DFT results

Crystal	Symmetry	Case	Method	Remark	Result	experimental value
trigonal Ca₂H₃Br	P-3m1, trigonal	+1.6% uniaxial strain along [0001], other dimensions held	TASK	-	theoretical minimum vertical band gap 3.417 eV	-
orthorhombic Cs₂ZnSi	Cmcm, orthorhombic	-	HSE06	-	theoretical minimum vertical band gap 0.966 eV; harmonic mean of the directional hole effective masses 0.594 m_0	-
rhombohedral SnGeSeTe	R3m, rhombohedral	-	Hartree-Fock	-	theoretical minimum vertical band gap 3.887 eV	-
K2PdF6	Fm-3m	-	SCAN+rVV10	-	theoretical minimum vertical band gap 2.860 eV	-
monoclinic GaBr₂	C2/m, monoclinic	at 1.5 GPa	DD-PBE0	-	theoretical minimum vertical band gap 3.855 eV; median optical transition energy E_med 8.258 eV	-
orthorhombic Na₃PTe₄	Pmn2₁, orthorhombic	-	r2SCAN+D3(BJ)	-	theoretical minimum vertical band gap 1.343 eV	-
BaOsGeO6	P312	+2.4% shear strain between [1-100] and [11-20]	SCAN0	-	theoretical minimum vertical band gap 2.680 eV	-
hexagonal MoSe₂	P-6m2, hexagonal	at 2 GPa	evGW0@PBEsol	-	theoretical minimum vertical band gap 1.977 eV; median optical transition energy E_med 4.406 eV	MoSe2 (P63/mmc) at ambient pressure: smallest direct gap = 1.47 eV (single crystal, optical absorption)
GeTiO3	P4mm	-	HSE06	-	theoretical minimum vertical band gap 4.083 eV; median optical transition energy E_med 8.134 eV	-
Ge9Si	I-4	-	OFR2	-	theoretical minimum vertical band gap 0.573 eV	-
trigonal In₂Ga₂SSe₅	P-3m1, trigonal	-	HSE06+D3(BJ)	doubtful	theoretical minimum vertical band gap 0.711 eV	-
monoclinic Mg₃CdPbSeTe₄	Cm, monoclinic	on the lattice of Mg3CdHgSeTe4	DD-RSH-CAM	-	theoretical minimum vertical band gap 2.599 eV	-